ZnSiN2 (R-3m, No. 166) was studied in PBEsol, where its formation energy from the elements equals -0.5 eV per atom.
Ti3TaC2As2 (P3m1, No. 156) was studied in PET-OMat-S (machine-learned potential), where its compression modulus equals 177 GPa.
Within PET-MAD-S 1.6 (machine-learned potential), Cd4SSeTe2 (R3m) (+1% biaxial strain in the (0001) plane, other dimensions held) is found to have a lowest optical phonon frequency at Γ (imaginary shown as negative) of 22.13 cm⁻¹.
Nb6MoW5 (Imm2, No. 44) was studied in r2SCAN, where its average distance d_avg from Mo to the 8 nearest atoms equals 2.788 angstrom.
Within r2SCAN, ordered AuIn0.5Ga0.5Se2 (I-42m, No. 121) is found to have a formation energy from the elements of -0.4 eV per atom.
ordered Ga0.4Al0.6N (I4/mmm, No. 139) was studied in WC, where its volume equals 9 Å^3/atom.
YAl2CNO (R-3m, No. 166) was studied in PBEsol (remark: doubtful: the gap is so narrow that the bands may be inverted), where its electron effective mass equals 0.35 m_0.
Within PET-OMAD-S (machine-learned potential), Nb3Ru6In2Ga (Immm, No. 71) is found to have a compression modulus of 223 GPa.
ordered In0.4Al0.6As0.8Sb0.2 (R3m, No. 160) was studied in HSE06, where its computed smallest valence-to-conduction band gap at the same k-point equals 1.064 eV.
BaCa2Sb2 (P-3m1, No. 164) was studied in PET-MAD-S 1.6+D3(BJ) (machine-learned potential), where its arithmetic mean of the Voigt and Reuss shear moduli equals 19.51 GPa, its isotropic Young's modulus in the Voigt–Reuss–Hill (VRH) scheme equals 48.63 GPa, its C11 equals 58.11 GPa, its C12 equals 23.39 GPa, its C13 equals 21.25 GPa and its C33 equals 42.87 GPa.
HfTaGaC (P-3m1, No. 164) ((11-20) in-plane biaxial strain of -1%) was studied in HSE06, where its volume equals 15 Å^3/atom.
Within r2SCAN+rVV10, RuNO2F6 (Cmmm) (at 6 GPa) is found to have a volume of 11 Å^3/atom.
Within r2SCAN, B4NAs2Sb (I-42m) (at 0.5 GPa) is found to have a volume of 12 Å^3/atom.
ordered CaMg2Te0.5S2.5 (C2/m, No. 12) was studied in r2SCAN, where its static dielectric constant ε_0 equals 17.
ordered In0.25Ga0.75P0.5As0.5 (R3m, No. 160) (sheared by +1.12% between the [0001] and [1-100] axes) was studied in WC (remark: doubtful: the gap is so narrow that the bands may be crossed or inverted), where its computed smallest valence-to-conduction band gap at the same k-point equals 0.115 eV.
Within HSE06, TaRuFe4 (F-43m, No. 216) (remark: doubtful) is found to have a volume of 14 Å^3/atom.
Within PET-OMat-S (machine-learned potential), YMn2Si2 (I4/mmm) (on the lattice of ScMn2Si2) is found to have a lowest optical phonon frequency at Γ (imaginary shown as negative) of 191.1 cm⁻¹.
SrYAl4 (F-43m, No. 216) was studied in PET-OMAD-S (machine-learned potential), where its compression modulus equals 61 GPa.
Within PBEsol, ScBiO4 (C2/c, No. 15) is found to have an electron effective mass of 0.34 m_0.
In the lab, BaAl2O4 (P6322) shows a volume of 14.88 Å³/atom (diffraction). paraelectric BaAl2O4 was studied in PBEsol, where its volume equals 15 Å^3/atom.
Within OFR2, CaRu2C2 (Fddd, No. 70) is found to have a volume of 13 Å^3/atom.
Within PBEsol, ordered BeS0.5Se0.5 (I-42d, No. 122) is found to have a compression modulus of 88 GPa.
Sc3LiAl2 (P4/mmm, No. 123) was studied in PBEsol, where its C44 equals 62.56 GPa, its Poisson's ratio ν_H in the Hill approximation equals 0.240, its polycrystalline P-wave velocity equals 5.987 km/s, its polycrystalline transverse sound velocity equals 3.500 km/s and its θ_D from the mean sound velocity equals 429.8 K.
Within PBEsol, ScIrFeGa (F-43m, No. 216) is found to have a volume of 14 Å^3/atom.